Calculated properties

Ta3W2Mo3 (No. 71), uniaxial strain ∥ [010]: +0.8%
functional: EAM (force field)
mean atomic volume: 16.6 Å3/atom

SiNH6F (No. 160), under 1 GPa pressure
functional: MACE-MPA-0+D3(BJ) (machine-learned potential)
mean atomic volume: 9.8 Å3/atom

Nb4Mn2Ir4NiPtAl4 (No. 121)
functional: PBEsol
mean atomic volume: 14.3 Å3/atom

YAlCO (R-3m), -1.6% uniaxial strain along [11-20]
functional: PBEsol
mean atomic volume: 13.1 Å3/atom

Sr3MoO6 (C2/m), at 20 GPa
functional: CHGNet 0.3.0 (machine-learned potential)
mean atomic volume: 13.2 Å3/atom

C2H5N7O4 (No. 14), under 1.5 GPa pressure
functional: HSE06+D3(BJ)
mean atomic volume: 8.9 Å3/atom
experiment: C2H5N7O4 (P21/c) at ambient pressure: volume 9.37 Å³/atom (153 K, diffraction)

NdCuIn3 (No. 107)
functional: PBEsol
mean atomic volume: 23.0 Å3/atom

Ba4PbSeI2 (No. 10), (001) biaxial strain, ε = -1.5%
functional: PBEsol
mean atomic volume: 40.8 Å3/atom

Sr5PbSe6 (No. 162)
functional: HSE06
mean atomic volume: 31.0 Å3/atom

YNiCu (Pmma), -1% biaxial strain in the (100) plane
functional: PBEsol
mean atomic volume: 17.1 Å3/atom

CdBi2O6 (No. 162)
functional: r2SCAN
mean atomic volume: 14.2 Å3/atom
experiment: CdBi2O6 (P321): volume 13.93 Å³/atom (diffraction)

CrGeAl2 (I4/mmm), at 20 GPa
functional: PBEsol
mean atomic volume: 12.5 Å3/atom

IrPb2 (Fm-3m)
functional: PBEsol
mean atomic volume: 23.7 Å3/atom

Hg9Li (No. 47)
functional: HSE06
mean atomic volume: 24.7 Å3/atom

rock-salt CoO (Fm-3m), -0.8% biaxial strain in the (110) plane
functional: PBEsol
remark: not the ground state
mean atomic volume: 9.0 Å3/atom
experiment: unstrained CoO (Fm-3m): volume 9.68 Å³/atom (diffraction)

Cu2HgZrS2Te2 (No. 5), uniaxial strain ∥ [001]: -0.75%
functional: HSE06
mean atomic volume: 25.7 Å3/atom

Fe5Co2Ni (No. 35), uniaxial strain ∥ [100]: +1%
functional: PET-OMat-S (machine-learned potential)
mean atomic volume: 11.4 Å3/atom

Ru2CoNiSi4 (No. 65), (010) biaxial strain, ε = +1.5%
functional: r2SCAN
mean atomic volume: 11.8 Å3/atom

AtIBr2 (Cmc21)
functional: PET-MAD-S 1.6+D3(BJ) (machine-learned potential)
remark: doubtful: it relaxed to a cell whose proportions differ from the given one's by over 8%
mean atomic volume: 41.5 Å3/atom

RuNb3C2N2 (No. 156)
functional: SevenNet-l3i5 (machine-learned potential)
mean atomic volume: 11.2 Å3/atom

Ir3Rh2 (No. 139)
functional: r2SCAN
mean atomic volume: 14.1 Å3/atom

Nb6MnMg (No. 200)
functional: r2SCAN
mean atomic volume: 17.2 Å3/atom

C8H8N2Se2 (No. 15), under 3 GPa pressure
functional: rVV10
mean atomic volume: 9.9 Å3/atom

ordered Ba0.5Ca1.5Rh3Cu (No. 160)
functional: r2SCAN
mean atomic volume: 17.9 Å3/atom

ZnIrBr6 (No. 148)
functional: r2SCAN
mean atomic volume: 25.2 Å3/atom

Ta4W2Mo3 (No. 164)
functional: PET-OMAD-S (machine-learned potential)
mean atomic volume: 16.3 Å3/atom

NaGaCl3Br (No. 8), uniaxial strain ∥ [010]: -3.6%
functional: PBEsol
mean atomic volume: 28.7 Å3/atom

ordered Sr0.5Ca0.5CuAs (No. 164)
functional: r2SCAN
mean atomic volume: 21.1 Å3/atom

LiBi (P63/mmc)
functional: PET-MAD-S 1.6 (machine-learned potential)
mean atomic volume: 23.1 Å3/atom

PbCdSn2S4 (No. 10)
functional: SCAN
mean atomic volume: 23.9 Å3/atom

Bi2CN2O2 (P-3m1), +1.2% biaxial strain in the (10-10) plane
functional: HSE06
mean atomic volume: 15.7 Å3/atom

V2ReS6 (No. 8)
functional: r2SCAN+D3(BJ)
mean atomic volume: 16.8 Å3/atom